Formula	Symmetry	System	lab value	Functional	Remark	Result
Sr₃PCl₃	#221	-	-	GLLB-SC	-	theoretical smallest direct gap 3.694 eV
Sn₃Cd₃Se₅Te	#156	-	-	GW (G0W0 from HSE06)	-	theoretical smallest direct gap 1.637 eV
SnRhNb	#216	-0.75% uniaxial strain along [111]	-	r2SCANh	-	theoretical smallest direct gap 1.597 eV
V2O5	P-1	-	V2O5 (Pmmn): smallest direct gap 2.3 eV (powder, diffuse reflectance)	HSE06+D3(BJ)	-	theoretical smallest direct gap 3.616 eV
SiSe₂ (silicon diselenide)	#72	at 2 GPa	-	QSGW	-	theoretical smallest direct gap 3.742 eV
In₄GaN₅	#119	-	Ga0.2In0.8N (alloy, P63mc): band gap 0.98 eV (film, 10 K, photoluminescence)	revPBE0	-	theoretical smallest direct gap 1.401 eV
PtCaH₂	#166	-	-	PBEsol	-	theoretical smallest direct gap 0.766 eV
TaPb₂ScO₆	#38	-	-	HSE06	-	theoretical smallest direct gap 3.968 eV
AlIn₂Y₂N₅	#166	-	-	TASK	-	theoretical smallest direct gap 2.613 eV
In3AlAs4	P3m1	-	-	SCAN0	-	theoretical smallest direct gap 1.755 eV
Zn₂K₃RbAs₂H₂	#6	-3.6% uniaxial strain along [001], other dimensions held	-	evGW@r2SCAN	-	theoretical smallest direct gap 3.493 eV
GaYP₂	#115	-	-	HSE06@PBE	-	theoretical smallest direct gap 1.332 eV
Zn₄MgS₄Te	#160	on the lattice of CdZn4S4Te	-	HSE06	-	theoretical smallest direct gap 1.177 eV
ICl₃ (iodine trichloride)	#2	at 4 GPa	-	HSE06+D3	-	theoretical smallest direct gap 2.635 eV
Si₅C₃	#121	+1.5% uniaxial strain along [001]	-	AM05	-	theoretical smallest direct gap 0.172 eV
Ge2BiSbSe5	Cm	-	-	r2SCAN	-	theoretical smallest direct gap 0.404 eV
Lu₃LaSe₄F₄	#44	on the lattice of LaLu3S4F4	-	r2SCAN+D3(BJ)-ATM	-	theoretical smallest direct gap 2.060 eV
Ge₂N₂O	#44	-0.8% biaxial strain in the (001) plane	-	HSE06	-	theoretical smallest direct gap 4.789 eV
Hf₂BiNaO₆	#146	-	-	HSE06	-	theoretical smallest direct gap 4.626 eV
AlInGa2As3Sb	Amm2	+1.5% biaxial strain in the (001) plane	-	r2SCAN	doubtful: the gap is so narrow that the bands may be crossed or inverted	theoretical smallest direct gap 0.027 eV
FrAuS	Cmcm	-	-	r2SCAN	-	theoretical smallest direct gap 1.782 eV
In2Ga2AsSbP2	Pm	at 2 GPa	-	r2SCAN	-	theoretical smallest direct gap 0.451 eV
ScTaO4	P2/c	on the lattice of ScBiO4	-	r2SCAN0	-	theoretical smallest direct gap 6.490 eV
GaNbO₄ (gallium niobate)	#12	-0.75% biaxial strain in the (001) plane	-	r2SCAN	-	theoretical smallest direct gap 4.347 eV
Zn₄Cd₄S₇Se	#156	on the lattice of Mg4Zn4S7Se	-	MN15	-	theoretical smallest direct gap 3.297 eV
AlGa₂BP₄	#160	-2.25% biaxial strain in the (11-20) plane	-	HSE06	-	theoretical smallest direct gap 1.517 eV
beta-bismuth tetratitanate	-	-	-	vdW-DF3-opt2	-	theoretical smallest direct gap 2.628 eV
GaIn₄PAs₄	#44	-	-	HISS	-	theoretical smallest direct gap 1.057 eV; hole mass (harmonic mean over directions) 0.142 m_e
ZnMgO₂	#160	at 4 GPa	ZnMgO2 (alloy, P63mc): band gap 4.5 eV (film)	PBEsol	-	theoretical smallest direct gap 1.678 eV
Al₃GaBP₅	#160	-2% biaxial strain in the (0001) plane	-	PBEsol	-	theoretical smallest direct gap 1.025 eV
PbZrO₄	#119	-	-	PBEsol	-	theoretical smallest direct gap 1.958 eV
Zn₄CdS₃Te₂	#160	-0.75% biaxial strain in the (11-20) plane	-	HSE06	-	theoretical smallest direct gap 1.282 eV; energy relative to the unstrained cell 0.898 meV/atom; mean in-plane stress, positive in tension -0.784 GPa